Calculated properties

When BaHfO₂Cl₂ in P4mm, tetragonal is calculated with GGA-PBE, the reciprocal of the direction-averaged inverse hole effective mass is 1.486 m₀.
When cubic BaTiO3 in Pm-3m (at 4 GPa) is calculated with r²SCAN (remark: doubtful), the C11 is 346.4 GPa. Measurements on BaTiO3 (cubic, Pm-3m) at ambient pressure find a C11 of 214 GPa.
We ran GGA-PBE on wurtzite AlSb in P63mc and found that its a-axis lattice constant is 4.394 Å, its lattice parameter c is 7.236 Å, its density ρ is 4.083 g/cm³ and its mean nearest-neighbor separation is 2.696 Å. As measured, AlSb (cubic, F-43m) has a density of 4.26 g/cm³ (298 K).
We ran r²SCAN on HfSTe in R3m, rhombohedral and found that its E_form is -1.22 eV/atom.
When PbSrSn2Se6 in Imm2 is calculated with HSEsol, the calculated Eg is 0.30 eV.
We ran GGA-PBEsol on Mg₄TiSiO₈ in P3m1, trigonal and found that its mean atomic volume is 10.9 A^3/atom.
When Au in Im3̄m, cubic is calculated with GGA-PBE, the mean carrier speed at the Fermi energy is 13.67 10⁵ m/s, the C11 is 128.7 GPa, the C12 is 138.3 GPa and the C44 is 54.72 GPa.
We ran SevenNet-l3i5 (machine-learned potential) on MgCdZnO₃ in P3̄m1, trigonal and found that its mean atomic volume is 11.1 A^3/atom.
We ran GGA-PBEsol on LaCoO₂S in Pmm2, orthorhombic and found that its calculated Eg is 0.00 eV.
We ran GGA-PBE on a nanosheet of Zr₂Se₃S (both in-plane lattice constants changed by +1.5%) and found that its calculated Eg is 0.62 eV.
When GaCu in P3m1 is calculated with MACE-MPA-0 (machine-learned potential), the E_form is 0.02 eV/atom.
When ZrTiO₄ in P4̄m2, tetragonal is calculated with GGA-PBE, the mean atomic volume is 10.9 A^3/atom.
When HfZr₂S₆ in P3̄m1, trigonal is calculated with MACE-MPA-0 (machine-learned potential) (remark: without LO-TO splitting), the highest optical phonon frequency at Γ is 328 cm-1.
When CaMg₄Sc in P6̄m2, hexagonal is calculated with LAK (remark: doubtful: it includes the strain energy of another functional's geometry), the E_form is -0.05 eV/atom.
We ran MACE-MPA-0 (machine-learned potential) on GaB₃SbAs₃ in Ima2, orthorhombic and found that its G_VRH is 39.17 GPa, its Hill Young's modulus EH is 102.6 GPa, its largest normal-mode wavenumber at the simulation cell's Brillouin-zone center is 467.1 cm-1 and its relative energy vs. R3m ordering is 25.72 meV atom⁻¹.
When MgCo₇O₈ in P3m1, trigonal (uniaxial ε_[0001] = +1.5%, ε⊥ = 0) is calculated with rigid-ion Morse (force field) (remark: not the ground state), the total energy per atom referenced to zero strain is 1.133 meV atom⁻¹ and the uniaxial normal stress (compression negative) is 2.035 GPa.
We ran PET-OMat-S (machine-learned potential) on RbBiO₃ in Pm3̄m, cubic and found that its G_VRH is 64.24 GPa, its Hill Young's modulus EH is 152.9 GPa, its C11 is 206.3 GPa, its C12 is 20.11 GPa, its C44 is 49.93 GPa and its Poisson's ratio (Voigt–Reuss–Hill average) is 0.190.
We ran PBE+U on Li6MnO5 in I4mm and found that its net spin moment is 0.25 Bohr magnetons per atom.
When CuGaF₄ in Cmmm, orthorhombic (pressure: 1 GPa) is calculated with GGA-PBEsol (remark: doubtful), the DOS near EF (about ±0.2 eV) is 0.250 states/eV per atom.
We ran GGA-PBEsol on cubic SrTiO3 in Pm-3m and found that its calculated Eg is 1.85 eV. Measurements on SrTiO3 (Pm-3m) find a band gap of 3.2 eV (cubic perovskite).
We ran RPBE+SOC on LaYO₃ in P3̄m1, trigonal (under biaxial strain of +3.6% in the (0001) plane, other dimensions fixed) and found that its total energy per atom referenced to zero strain is 35.34 meV atom⁻¹ and its mean in-plane normal stress in the tension-positive convention is 9.195 GPa.
We ran GGA-PBE on PbSnO2Se in P4/mmm and found that its E_form is -0.81 eV/atom.
When CoAg₃Cu₂ in P4mm, tetragonal (pressure: 1.5 GPa) is calculated with LDA, the DOS near EF (about ±0.2 eV) is 0.812 states/eV per atom, the degree of spin polarisation around EF is -62.92 % and the largest atomic spin magnetic moment is 1.530 Bohr magnetons.
When SnGe₆Si in Cm, monoclinic (under biaxial strain of +3% in the (001) plane, other dimensions fixed) is calculated with GGA-PBEsol, the mean nearest-neighbor separation is 2.502 Å, the shortest bond length from Sn to its first coordination sphere is 2.586 Å and the longest Sn bond length in the first coordination shell is 2.667 Å.
We ran GFN1-xTB (tight binding) on rutile TiO2 in P42/mnm (-1.5% biaxial strain in the (001) plane) and found that its mean atomic volume is 9.1 A^3/atom. As measured, unstrained TiO2 (P42/mnm) has a volume of 10.40 Å³/atom (diffraction).
When Pb₂BiTaO₆ in Amm2, orthorhombic (+0.5% isotropic strain within the (001) plane) is calculated with GGA-PBEsol, the mean atomic volume is 16.7 A^3/atom.
When monoclinic BaBiO3 in C2/m (+1.5% biaxial strain in the (001) plane, other dimensions held) is calculated with r²SCAN, the calculated Eg is 0.24 eV.
We ran rev-vdW-DF2 on PtPdSe₂S₂ in P1̄, triclinic and found that its a-axis lattice constant is 5.596 Å, its cell parameter along the b axis is 5.712 Å, its lattice parameter c is 7.928 Å, its density ρ is 6.873 g/cm³, its mean nearest-neighbor separation is 2.309 Å and its shortest bond length from S to its first coordination sphere is 2.131 Å.
We ran GGA-PBEsol on TiGe₃O₈ in C2/m, monoclinic and found that its mean atomic volume is 9.7 A^3/atom.
We ran Stillinger-Weber (force field) on Zn₂SeTe in P3m1, trigonal (remark: without LO-TO splitting) and found that its highest optical phonon frequency at Γ is 314 cm-1.
When Zr₂RhAuSn₂ in R3m, rhombohedral is calculated with LDA, the reciprocal of the direction-averaged inverse hole effective mass is 0.563 m₀.
When antiferrodistortive EuTiO₃ (-1.2% isotropic strain within the (001) plane) is calculated with LDA, the strain perpendicular to the (001) plane is 0.897 %.